1. hexagonal LiBeSb (space group P6$_{3}$mc, hexagonal): AFQMC on the volume (with the RPA's size correction and r²SCAN's curve) volume by AFQMC 16.61 Å³ per atom, bulk modulus by AFQMC 62 GPa [measured: volume = 16.78 Å³/atom (diffraction)]
2. theta-Al$_{2}$O$_{3}$: AFQMC on the volume (with the RPA's size correction and r²SCAN's curve) volume by AFQMC 9.44 Å³ per atom, bulk modulus by AFQMC 201 GPa [measured: volume = 9.37 Å³/atom (diffraction); Al2O3 (R-3c): bulk modulus = 239 GPa (powder, X-ray diffraction under hydrostatic compression)]
3. cubic RbPN$_{2}$ (space group Fd$\bar{3}$m, cubic): AFQMC on the volume (with the RPA's size correction and r²SCAN's curve) volume by AFQMC 13.01 Å³ per atom, bulk modulus by AFQMC 183 GPa
4. calcite-type AlBO$_{3}$: AFQMC on the volume (with the RPA's size correction and r²SCAN's curve) volume by AFQMC 7.94 Å³ per atom, bulk modulus by AFQMC 219 GPa [measured: volume = 7.91 Å³/atom (diffraction), bulk modulus = 207.2 GPa (synchrotron powder XRD in a diamond anvil cell at room temperature)]